r²SCAN gives WHg₂O₄ (space group C2/c) a density of 9.39 g/cm³, an energy above competing phases of -29 meV/atom and a cohesive energy of 4.39 eV/atom.
GGA-PBEsol predicts that Pt₁₁MnGe₂₄ (space group P2/m) has a formation energy of -0.34 eV per atom.
HSE gives Rb₄SiTe₄ (space group P4₂/nmc) a calculated least direct gap of 2.54 eV and a calculated band gap with spin-orbit coupling of 2.36 eV.
r²SCAN predicts that a neutral Ni-site vacancy (VNi) in Ni₈GeSi₇ (space group P-1) has a change of the net moment by a vacancy of 0.00 μB.
r²SCAN gives a (010) slab of Hf₄O (space group Cmce) a work function of 3.73 eV.
r2SCAN+rVV10 gives ZrHf (space group P4/mmm) a bulk modulus of 98 GPa.
r²SCAN predicts that CoPrSbH (space group P4/nmm) has a shear modulus of 53 GPa and a Young's modulus of 131 GPa.
the study of doping limits (r2SCAN, against HSE06's band edges) predicts that SiTe (space group R3m) has a p-type doping limit above the valence-band top of -0.46 eV and a n-type doping limit below the conduction-band bottom of 0.96 eV.
r2SCAN+U gives a neutral O-site vacancy (VO) in SrCo₂As₂O₈ (space group P-1) a change of the net moment by a vacancy of 0.00 μB.
r2SCAN+U predicts that CdFe₂O₉P₂ (space group Pnma) has a density of 4.33 g/cm³ and an energy above competing phases of -5 meV/atom.
a search for surface states (r2SCAN) predicts that ZnBa₃O₄ (space group Pnma) (face: (1 0 1)) has a calculated part of the gap that surface states fill of 1.10 eV, a calculated reach of filled surface states into the gap of 0.00 eV and a calculated reach of empty surface states into the gap of 1.10 eV.
Experimentally, TaTbO4 (C2/c) has a band gap of 4.0 eV (optical transmittance). HSE predicts that M'-type TaTbO₄ (remark: 4f levels left out) has a calculated least direct gap of 6.13 eV.
r²SCAN gives ZrPdF₆ (space group R-3) a magnetic moment of 0.00 μB per atom.
r²SCAN predicts that AlInO₂ (space group R-3m) (NM calculation) has a formation energy of -1.60 eV per atom.
a fit to the RPA's screening (on r2SCAN's bands) gives Zn₂AgBO₄ (space group I-42m) an inverse range of the screening of 1.49 Å⁻¹.
Experiment gives CuI (F-43m) an electron affinity of 3 eV and an ionisation energy of 6 eV (photoemission threshold). r2SCAN+rVV10 predicts that the (100) surface of gamma-CuI (space group F-43m) (remark: about 0.4 eV less on a face of like energy) has a semilocal electron affinity of 3.52 eV and a semilocal ionisation energy of 5.19 eV.
r²SCAN predicts that SrMg2As2 (space group P-3m1) has a magnetic moment of 0.00 μB per atom.
HSE06+D3 predicts that AlIn₁₁Y₁₂S₃₆ (space group Pm) has a calculated band gap with spin-orbit coupling of 3.00 eV, a density of 3.75 g/cm³ and an energy above competing phases of 122 meV/atom.
r²SCAN predicts that Hf₂CSb (space group P6₃/mmc) has a magnetic moment of 0.00 μB per atom.
r²SCAN predicts that a (10-11) slab of GaNb₂Ti₂C₃ (space group P6₃/mmc) has a surface energy of 2.16 J/m².
r²SCAN predicts that InTiZrN (space group P-3m1) has a volume of 15.9 Å³ per atom.
r²SCAN predicts that Mg3Au2Cd (space group P-3m1) has a formation energy of -0.47 eV per atom.
As measured, NbBiO4 (Pnna) has an optical gap of 3.08 eV (at an unstated temperature, by diffuse reflectance, on a polycrystal). As measured, NbBiO4 (P-1) has a band gap of 3.36 eV (powder, diffuse reflectance). HSE predicts that NbBiO₄ (space group Pnna) has a calculated least direct gap of 4.45 eV and a calculated band gap with spin-orbit coupling of 4.09 eV.
HSE predicts that MgAg₂SiS₄ (space group Pc) (elements: metals) has an energy of the cheapest swap of two unlike atoms of 0.35 eV.
r2SCAN+rVV10 gives kesterite-type SnHgCu₂S₄ a magnetic moment of 0.00 μB per atom.
r²SCAN gives a (111) slab of face-centered cubic Co an adsorption energy of F by r2SCAN of -0.787 eV.
r²SCAN gives Sc3Mo2Si3 (space group P63/mcm) a volume of 16.8 Å³ per atom.
r²SCAN gives BiTmO₃ (space group R3c) an electronic permittivity by r2SCAN of 4.93.
r2SCAN+rVV10 predicts that BeY₄Br₅ (space group C2/m) has a shear modulus of 21 GPa and a Young's modulus of 52 GPa.
r2SCAN+rVV10 predicts that a (130) slab of SnIn₅Sb₃Te (space group C222₁) has a surface energy of 0.56 J/m².
r2SCAN+rVV10 gives CuV2Te4 (space group C2/m) a calculated band gap of 0.00 eV.
vdW-DF3-opt2 gives InGaSeS (space group P-3m1) a formation energy of -0.54 eV per atom.